trigonal AlGeO$_3$ in #162 by optPBE-vdW => bulk modulus 130 GPa
chalcopyrite MgSiP$_2$ in #122, uniaxial strain ε = -2% along [110] by GGA-PBEsol (remark: doubtful) => average electronic part of the relative permittivity 8.868, long-wavelength index of refraction (isotropic average) 2.978; vs measured: unstrained MgSiP2 (I-42d): electronic permittivity = 7.423 (single crystal, in the basal plane, ellipsometry)
3R-WS2 in R3m, -1.6% uniaxial strain along [1-100] by GFN1-xTB (tight binding) (remark: doubtful: it relaxed to a cell whose proportions differ from the given one's by over 8%) => strain energy E$_s$ 2.758 meV atom⁻¹, tension-positive uniaxial stress -3.314 GPa
tetragonal LiHg$_2$BSe$_4$ in #82 by optB88-vdW => V/N 23.9 Å^3/atom
AgYSn2 in P4/mmm, on the lattice of MgYSn2 by r²SCAN (remark: without LO-TO splitting) => highest-frequency Γ mode without LO–TO splitting 173 cm^-1
rhombohedral TlCu$_2$InCl$_6$ in #148 by r²SCAN => frequency of the lowest Γ-point optical mode (negative values denote imaginary frequencies) 34.11 cm^-1
monoclinic ordered Cd$_{0.6}$Zn$_{0.4}$Se$_{0.8}$Te$_{0.2}$ in #8, under 6 GPa by r²SCAN => V/N 25.0 Å^3/atom
orthorhombic HfTa$_2$W$_3$ in #35 by r2SCAN+SOC => V/N 17.4 Å^3/atom
trigonal ordered Si$_{0.5}$Ge$_{0.5}$BiSe$_3$ in #157 by rVV10 => V/N 28.6 Å^3/atom
rhombohedral CaBiO$_3$ in #146, under 15 GPa by HSE => calculated E$_g$^dir 3.752 eV
monoclinic Ge$_3$SeTe$_2$ in #15 by HSE => calculated band gap 0.49 eV
rhombohedral ordered In$_{0.6}$Al$_{0.4}$As$_{0.2}$Sb$_{0.8}$ in #160 by HSE => V/N 31.3 Å^3/atom
hexagonal PCl$_3$ in #173, under 1.5 GPa by HSE06+D3 => calculated E$_g$^dir 5.063 eV
CaSc2Rh3 in P4/mmm by HSE => enthalpy of formation -0.99 eV per atom
inverse Heusler Co$_2$NiGa by HSE => V/N 12.1 Å^3/atom
tetragonal Ta$_8$Al in #139, ε$_{biax}$ = -1% in the (001) plane by GGA-PBEsol => frequency of the lowest Γ-point optical mode (negative values denote imaginary frequencies) 70.35 cm^-1